Li2AgUBr8 (space group P-1) | r2SCAN+U | average Li Bader charge 0.90 e | average Ag Bader charge 0.53 e | average U Bader charge 2.30 e | average Br Bader charge -0.58 e
Sc3Pd2Al (space group #123) | r²SCAN | K_0 93 GPa
pyrite-type palladium disulfide (space group #205) | r²SCAN | wavelength of the dip in reflectivity 660 nm | reflectance at the dip minimum 12 %
PbCrVO5 (space group C2/c) | r2SCAN+U | m_h* (2° from c) 2.6 mₑ | b-axis hole effective mass 31 mₑ | m_h* (2° from a*) 42 mₑ
PuPdPH (space group #187) | r²SCAN | nearest-neighbour Pd–H distance 1.96 Å | nearest-neighbour Pd–P distance 2.43 Å | nearest-neighbour Pu–H distance 2.43 Å
Sr6Rh2Au (space group P-31m) | r²SCAN | real part of the dielectric function at 633 nm -3.8 | ε_2 at 633 nm 10
Rb2PuI4Br2 (space group C2/m) | HSE06 | computed bandgap energy 1.49 eV
Hg5Re2O10 (space group #14) | r2SCAN+rVV10 | nearest-neighbour Re–O distance 1.73 Å | nearest-neighbour Hg–O distance 2.04 Å
Cs2SnP2Se6 (space group P21/c) | r2SCAN+rVV10 shifted to the HSE06 gap | refractive index for 589 nm light polarised parallel to the b-axis 2.49 | n (λ = 589 nm, E at 35° to c) 2.49 | refractive index at 589 nm for light polarized at 39° to a 2.78
Ba2PtCu6Ga (space group #166) | r²SCAN | average atomic basin volume of barium from Bader analysis 26.9 Å3 | average atomic basin volume of platinum from Bader analysis 27.1 Å3 | average atomic basin volume of copper from Bader analysis 16.6 Å3 | average atomic basin volume of gallium from Bader analysis 17.8 Å3
C15H7F3N2OS (space group #2) | r2SCAN+rVV10 | hole mass 5° off [11−1] 2.6 mₑ | hole mass 29° off [101] 45 mₑ
ScZn2In (space group Amm2) | r²SCAN | R(450 nm) 54 % | R(550 nm) 58 % | R(633 nm) 60 % | R(650 nm) 60 %
Sc9Al3N2 (space group #164) | r²SCAN | formation energy -0.90 eV atom⁻¹
Ca4As2S (space group #122) | HSE06 | computed direct band gap 2.37 eV | computed band gap with SOC 2.30 eV
ScZrAg6 (space group #25) | r²SCAN | Ag–Ag nearest-neighbor distance 2.87 Å | nearest-neighbour Sc–Ag distance 2.89 Å | nearest-neighbour Zr–Ag distance 2.90 Å
Ra2SrRhO6 (space group #225) | HSE06 | computed bandgap energy 1.31 eV
CsNa2PS4 (space group #121) | r2SCAN+rVV10 | magnitude of e²qQ/h at the S site 32.5 MHz | highest NQR transition frequency for S 16.3 MHz
Sc4ZnAl3 (space group #166) | r²SCAN | shear modulus G 48.1 GPa | Young's modulus 121 GPa | transverse contraction ratio 0.26 | mass density 3.56 g/cm3 | bulk modulus 82.2 GPa | A^U 4.8
LaYSeS (space group #160) | r²SCAN | elastic modulus c11 132 GPa | elastic modulus c12 41.8 GPa | elastic modulus c13 68.1 GPa | elastic modulus c33 116 GPa | elastic modulus c44 64.8 GPa | elastic modulus c14 29.0 GPa
CaCeY2N4 (space group #10) | r²SCAN | number of electrons in occupied 5d states per Ce atom 1.7 | mean energy of the filled cerium 5d states measured from the valence band edge -2.00 eV | number of electrons in occupied 4f states per Ce atom 0.9 | mean energy of the filled cerium 4f states measured from the valence band edge -0.97 eV | number of electrons in occupied 4d states per Y atom 1.5 | mean energy of the filled yttrium 4d states measured from the valence band edge -1.79 eV
HfTi5C6 (space group #12) | r²SCAN | average atomic basin volume of hafnium from Bader analysis 10.5 Å3 | average atomic basin volume of titanium from Bader analysis 7.9 Å3 | average atomic basin volume of carbon from Bader analysis 12.8 Å3
MgCo2Al3 (space group #123) | r²SCAN | average volume per atom 13.8 Å³/atom
Zr2TiNi4P4 (space group #6) | r²SCAN | number of electrons in occupied 4d states per Zr atom 3.2 | occupied Zr 4d band center relative to the Fermi level -3.32 eV | number of electrons in occupied 3d states per Ti atom 3.0 | occupied Ti 3d band center relative to the Fermi level -2.51 eV | number of electrons in occupied 3d states per Ni atom 8.9 | occupied Ni 3d band center relative to the Fermi level -2.55 eV
SrCo2Sb2 (space group #139) | r²SCAN | Sr 4d partial density of states at the Fermi level per eV per Sr atom 0.25 | Co 3d partial density of states at the Fermi level per eV per Co atom 0.65 | Sb 5s partial density of states at the Fermi level per eV per Sb atom 0.029 | Sb 5p partial density of states at the Fermi level per eV per Sb atom 0.22
chalcopyrite AGSe (space group #122) | r2SCAN+SOC | r2SCAN+SOC band gap 0.84 eV [lab value: band gap 1.83 eV (polycrystal, 10 K, photoluminescence)]
LiBiI4 (space group #10) | r2SCAN+rVV10 | bulk-to-shear modulus ratio 1.89 | longitudinal elastic wave velocity (v_l) 2.17 km/s | transverse elastic wave velocity v_t 1.21 km/s | Debye velocity 1.35 km/s | θ_D 120 K | minimum lattice thermal conductivity κ_min 0.23 W/(m·K)
ZnSb2O3Br2 (space group P-1) | r2SCAN+rVV10 | number of electrons in occupied 2p states per O atom 5.1 | mean energy of the filled oxygen 2p states measured from the valence band edge -3.59 eV | number of electrons in occupied 4p states per Br atom 5.5 | mean energy of the filled bromine 4p states measured from the valence band edge -1.51 eV
Rh2Pt3Cu (space group #123) | r²SCAN | mean ε2 over 800–2500 nm (interband only, no Drude term) 86
ZrFe (space group #63) | r²SCAN | average atomic basin volume of zirconium from Bader analysis 16.0 Å3 | average atomic basin volume of iron from Bader analysis 19.1 Å3
RbZn4(BO3)3 (space group #13) | r²SCAN | electron effective mass along a direction 8° from [101] 0.53 mₑ | electron mass transverse to that direction 0.46 mₑ
Cs2ScTe3O12 (space group #166) | r²SCAN | density of states at the Fermi energy 0.32 per eV per atom
BaAu2GaAl (space group #129) | r²SCAN | nearest-neighbour Au–Al distance 2.63 Å | nearest-neighbour Au–Ga distance 2.71 Å | nearest-neighbour Ba–Ga distance 3.45 Å